Compound & Space group & System & Theory & Remark & Electron affinity [eV] & measured \\
\hline
RbNaHI & P4mm & (110) surface, 6.1 Å film & GGA-PBE & - & 1.39 & - \\
M'-LuTaO4 & P2/c & (010) surface, 16.2 Å film & GGA-PBE & - & 3.60 & - \\
FeS2 & - & (001) film, about 8 Å thick, with Se for the outermost S & GGA-PBE & - & 3.95 & - \\
Cd3SSeTe & P3m1 & (11-20) surface, 4.3 Å film & GGA-PBE & - & 3.60 & - \\
BAlN$_{2}$ (100) & Pmn2$_{1}$, no. 31 & 7.1 Å slab & PBE0@PBE & - & 1.67 & - \\
indium(II) sulfide & P6$_{3}$/mmc, no. 194 & two-dimensional (2D) nanosheet, layer count 3 & PBEsol+D3(BJ) & - & 4.87 & - \\
BiSbSe$_{3}$ & R3m, no. 160 & two-dimensional (2D) nanosheet, number of layers: 1 & HSE & doubtful & 4.77 & - \\
tellurium(VI) oxide (100) & Pnma, no. 62 & 13.2 Å slab & HSE06@PBE & - & 8.67 & - \\
ordered Mg$_{0.5}$Cd$_{0.5}$S$_{0.5}$Te$_{0.5}$ (11$\bar{2}$0) & P3m1, no. 156 & 8.6 Å slab & HSE06@PBE & - & 3.65 & - \\
chalcopyrite-type copper indium ditelluride (110) & - & 6.5 Å slab & GGA-PBEsol & - & 4.38 & - \\
rutile germanium(IV) oxide (100) & - & 8.9 Å slab & HSE & - & 5.87 & - \\
tungsten(IV) sulfide & P6$_{3}$/mmc, no. 194 & two-dimensional (2D) nanosheet, layer count 2 & PBE+D3(BJ) & - & 3.88 & WS2 (R3m): electron affinity 3.62 eV (film, 1 layer, inverse photoemission with UPS) \\
double perovskite barium yttrium niobate (110) & - & 6.0 Å slab & r²SCAN & - & 2.43 & - \\
ordered Ge$_{0.25}$Si$_{0.75}$ (100) & C2/m, no. 12 & 6.3 Å thick hydrogen-passivated film & LDA & - & 3.67 & - \\
high-temperature clinoenstatite (MgSiO3) & C2/c & (001) surface, 5.0 Å film & PBEsol+D3(BJ) & - & 2.62 & - \\
Zn3SSe2 & P3m1 & (11-20) surface, 4.0 Å film & GGA-PBE & - & 3.39 & - \\
CdCl2-type NiI2 & R-3m & sheet, 3 layers & GGA-PBEsol & not the ground state & 5.07 & - \\
Sb₂SSeTe(010) & P2₁/m, no. 11 & 4.1 Å film & GGA-PBE & - & 3.47 & - \\
ordered In$_{0.5}$Sc$_{0.25}$Al$_{0.25}$N (010) & Cm, no. 8 & 8.6 Å slab & HSEsol & - & 3.44 & - \\
MoWS4 & Cm & sheet, 1 layer & PBE+D3(BJ) & - & 3.98 & - \\
ScLiS$_{2}$ (11$\bar{2}$0) & R$\bar{3}$m, no. 166 & 3.7 Å slab & GGA-PBEsol & - & 3.43 & - \\
wurtzite AlN & P63mc & (10-10) surface, 8.1 Å film & GGA-PBE & - & 3.04 & AlN (wurtzite, P63mc): electron affinity 1.9 eV (298 K) \\
ordered GaSe$_{0.5}$S$_{0.5}$ & P3m1, no. 156 & two-dimensional (2D) nanosheet, number of layers: 1 & HSE06@PBE & doubtful & 3.28 & - \\
vacancy-ordered double perovskite cesium hexabromostannate(IV) & Fm$\bar{3}$m, no. 225 & (111) face, 18.7 Å slab & GGA-PBE & - & 4.64 & - \\